{"compound": "Mg4ZrAg5", "space_group": "P4/mmm, No. 123", "system": "(110) slab, 9.0 Å thick film", "method": "LDA", "work function φ [eV]": 4.17}
{"compound": "HfZr3NbN5", "space_group": "I4mm, No. 107", "system": "(110) slab, 4.5 Å thick film", "method": "PBEsol", "work function φ [eV]": 2.78}
{"compound": "vanadyl molybdate", "space_group": "Cm, No. 8", "system": "(010) slab, 5.6 Å thick film", "method": "r²SCAN", "work function φ [eV]": 5.47}
{"compound": "PtCu5Zn6", "space_group": "Immm", "system": "(001) surface, 17.2 Å film", "method": "HSE06", "work function φ [eV]": 4.36}
{"compound": "Mn4GaAl5", "space_group": "C2/m, No. 12", "system": "(100) slab, 11.8 Å thick film", "method": "PBEsol", "work function φ [eV]": 4.56}
{"compound": "La3Ag3In", "space_group": "P-1, No. 2", "system": "(001) slab, 14.6 Å thick film", "method": "PBEsol", "work function φ [eV]": 3.15}
{"compound": "TiPt3", "space_group": "I4/mmm, No. 139", "system": "(100) slab, 5.8 Å thick film", "method": "HISS", "work function φ [eV]": 4.73, "experiment": "TiPt3 (Pm-3m): work function = 5.02 eV (single crystal, (111) face, ultraviolet photoelectron spectroscopy)"}
{"compound": "HfCu2", "space_group": "P6/mmm, No. 191", "system": "(11-20) slab, 8.4 Å thick film", "method": "HSE06", "work function φ [eV]": 4.11}
{"compound": "NbPt", "space_group": "Pmma, No. 51", "system": "(100) slab, 6.9 Å thick film", "method": "GAM", "work function φ [eV]": 4.56}
{"compound": "RuSn2", "space_group": "I4/mcm, No. 140", "system": "(100) slab, 12.7 Å thick film", "method": "PBEsol", "work function φ [eV]": 4.35}
{"compound": "LaRuGe3", "space_group": "I4mm, No. 107", "system": "(100) slab, 6.6 Å thick film", "method": "PBEsol", "work function φ [eV]": 4.06}
{"compound": "PdNi4", "system": "(100) film, about 7 Å thick ({211} on the underlying cubic axes), with Co for the outermost Ni", "method": "PBEsol+SOC", "work function φ [eV]": 4.70}
{"compound": "protactinium(IV) oxide", "space_group": "Fm-3m, No. 225", "system": "(110) slab, 9.5 Å thick film", "method": "r2SCAN-L", "work function φ [eV]": 2.13}
{"compound": "Mn2Bi3", "system": "thin film exposing the (0001) face, thickness ~9 Å, Cr replacing the outermost Mn atoms", "method": "HSE06", "work function φ [eV]": 3.67}
{"compound": "Sc2HfGa", "system": "thin film exposing the (110) face, thickness ≈ 9 Å, indices referred to the ordered cell", "method": "HSE06", "work function φ [eV]": 3.65}
{"compound": "Ta2WGe6", "space_group": "C222, No. 21", "system": "(001) slab, 6.7 Å thick film", "method": "HSE06", "work function φ [eV]": 4.32}